tetragonal Ga5Rh4Ni in P4/mmm, No. 123
functional: r2SCAN meta-GGA
450 nm reflectance: 46 %
550 nm reflectance: 46 %
633 nm reflectance: 46 %
650 nm reflectance: 47 %

monoclinic magnesium tungstate in P2/c, No. 13
functional: GW (G0W0@r2SCAN)
calculated E_gap: 5.00 eV
expt.: band gap 4.06 eV (wolframite, monoclinic)

trigonal ZrAl2Ba3O8 in P-3m1, No. 164
functional: r2SCAN meta-GGA
bulk modulus (K): 110 GPa

tetragonal Cu2RuY3 in P4/mmm, No. 123
functional: r2SCAN meta-GGA
unscreened Drude plasma energy: 4.69 eV
lowest plasmon energy: 11.92 eV
−ε1/ε2 at 633 nm: 0.13
solar absorptance at zero transmittance: 42 %
fraction of daylight transmitted by a 10-nm-thick film: 32 %
spectral width of the indefinite-permittivity range: 0.00 eV

triclinic NbTeO5 in P1, No. 1
functional: r2SCAN meta-GGA
K/μ: 1.62
longitudinal wave speed cL: 5.96 km/s
transverse speed of sound: 3.47 km/s
mean sound speed: 3.85 km/s
characteristic Debye temperature Θ: 493 K
κL,min: 1.3 W m-1 K-1

monoclinic Mg3CuCl8 in C2/m, No. 12
functional: r2SCAN+rVV10
E_f: -1.85 eV atom⁻¹

triclinic IrRu5Nb4 in P-1, No. 2
functional: r2SCAN meta-GGA
electronic DOS at the Fermi energy: 0.58 per eV per atom

Pm2Hf2O7 in Fd-3m
functional: r2SCAN meta-GGA
volume per atom: 13.6 Å^3/atom

cubic MgLi2Si in P-43m, No. 215
functional: r2SCAN meta-GGA
shortest Li–Li distance: 2.50 Å
Li–Si nearest-neighbor distance: 2.72 Å
Mg–Si nearest-neighbor distance: 2.76 Å

Sc3GaO in C2/m
functional: r2SCAN meta-GGA
EFG Vzz (Ga): 2.20 ×10²¹ V/m²
Ga quadrupolar asymmetry parameter ηQ: 0.21
magnitude of the Ga quadrupole coupling constant: 9.10 MHz
highest pure quadrupole resonance frequency of gallium: 4.58 MHz
EFG Vzz (O): 3.26 ×10²¹ V/m²
O quadrupolar asymmetry parameter ηQ: 0.27

monoclinic AuTeBr in P2_1/c, No. 14
functional: r2SCAN+rVV10
Au 5d orbital occupancy per atom: 9.5
mean energy of the filled gold 5d states measured from the valence band edge: -3.98 eV
Te 5s orbital occupancy per atom: 1.9
mean energy of the filled tellurium 5s states measured from the valence band edge: -10.99 eV
Te 5p orbital occupancy per atom: 4.0
mean energy of the filled tellurium 5p states measured from the valence band edge: -2.64 eV

BaAg3Ga in Imma
functional: r2SCAN meta-GGA
magnitude of the Ga quadrupole coupling constant: 17.5 MHz
highest pure quadrupole resonance frequency of gallium: 8.88 MHz